Calculated properties

- Ta$_5$Mn$_4$Ni (P4/mmm, No. 123), (001) in-plane biaxial strain of +2%: DFT (r2SCAN) volume 14.5 Å³/atom
- Ta$_2$Ru$_5$Co (P4/mmm, No. 123), (100) in-plane biaxial strain of +1.5%: DFT-PBEsol volume 14.1 Å³/atom
- C$_{28}$H$_{14}$Cl$_2$N$_4$ (P$\bar{1}$, No. 2): rVV10 volume 10.6 Å³/atom; vs measured: volume = 11.19 Å³/atom (274 K, diffraction)
- H$_6$InGaN$_2$F$_6$ (Cm, No. 8): PET-OMat-S+D3(BJ) (machine-learned potential) volume 10.1 Å³/atom
- BaSrGa$_6$AlIn (Imm2, No. 44), (010) in-plane biaxial strain of -1%: PET-MAD-S 1.6 (machine-learned potential) volume 22.6 Å³/atom
- AlIn$_3$Ga$_4$N$_6$Sb$_2$ (Pm, No. 6): DFT-PBEsol volume 16.2 Å³/atom
- MgBeZn$_3$Se$_5$ (Imm2, No. 44): PET-MAD-S 1.6 (machine-learned potential) volume 22.2 Å³/atom
- Cs4TaNb3N8 (P-4): DFT-PBEsol volume 20.6 Å³/atom
- V2CrTe6 (C2/m): r2SCAN+rVV10 volume 26.1 Å³/atom
- Cu$_5$Co$_7$ (P3m1, No. 156): PET-OMat-S (machine-learned potential) volume 11.2 Å³/atom
- WRe2S4Se2 (P-6m2): r2SCAN+D3(BJ) volume 19.7 Å³/atom
- Zr$_4$Si$_2$CN (P$\bar{3}$m1, No. 164): hybrid DFT (HSE06) volume 15.6 Å³/atom
- In6N2P3Sb (Pm), -0.5% biaxial strain in the (010) plane: DFT-PBEsol volume 22.7 Å³/atom
- C14 TaCo2 (P63/mmc), -0.5% biaxial strain in the (0001) plane: DFT (r2SCAN) volume 12.3 Å³/atom; vs measured: unstrained TaCo2 (Fd-3m): volume = 12.59 Å³/atom (diffraction)
- Ba6SbP5 (P31m): PET-OMat-S (machine-learned potential) volume 35.7 Å³/atom
- HfSn$_3$O$_8$ (P2, No. 3), at a pressure of 6 GPa: DFT-PBEsol volume 11.6 Å³/atom